Calculated properties

| formula | space group | system | theory | remark | result | experimental value |
|---|---|---|---|---|---|---|
| Mn3Al2B2 | Cmmm | - | r²SCAN, from the optical spectrum | - | ħω_p (Drude) 3.27 eV | - |
| SrMg₂As₂ | P-3m1 | - | G0W0 with the Wannier-Mott model (from r²SCAN) | - | energy of the lowest-lying direct excitonic state at the G₀W₀+BSE level 2.69 eV | - |
| Cr₈O₂₁(011) | P-1 | - | DFT (r2SCAN) | - | γ_surf 0.35 J/m² | - |
| Heusler Ni₂MnSn | - | - | DFT (r2SCAN) | - | formation energy -0.23 eV per atom | formation enthalpy = -118.8 kJ/mol (298 K, direct reaction calorimetry) |
| AgNbS₂ | P6₃mc | gap: own, wavelength: 365, period: 100, width: 30, height: 150 | Meep, on r²SCAN+rVV10 | - | wire-grid polarisation extinction ratio for 365 nm light 23.3 dB; pass-axis transmittance of the wire grid at 365 nm 68 % | - |
| Y₃InS₆ | Pnnm | - | DFT (r2SCAN) | - | V/N 21.4 A^3/atom | - |
| Ta₂O₂(Se₂O₅)(SeO₃)₂ | Pc | - | r²SCAN+rVV10 | - | density ρ 5.56 g/cm3; decomposition energy (negative if stable) 7 meV atom⁻¹; cohesion energy 5.04 eV per atom | - |
| Sr2Rh5B4 | Fmmm | - | DFT (r2SCAN) | - | total magnetic moment per atom 0.00 μB per atom | - |
| RbIF₄ | I4/mcm | - | r²SCAN+rVV10 | - | total magnetic moment per atom 0.00 μB per atom | - |
| Y₄In₄O₁₁ | P1 | - | DD-r²SCANH with spin-orbit coupling | - | DD-r²SCANH direct–fundamental gap difference Eg,dir − Eg 0.21 eV | - |
| BaBe₂N₂ | I4/mcm | - | DFT (r2SCAN) | - | V/N 13.4 A^3/atom | - |
| lukkulaisvaaraite (Ag₂Pd₁₄Te₉) | - | - | DFT (r2SCAN) | with spin-orbit coupling | decomposition energy (negative if stable) 41 meV atom⁻¹ | - |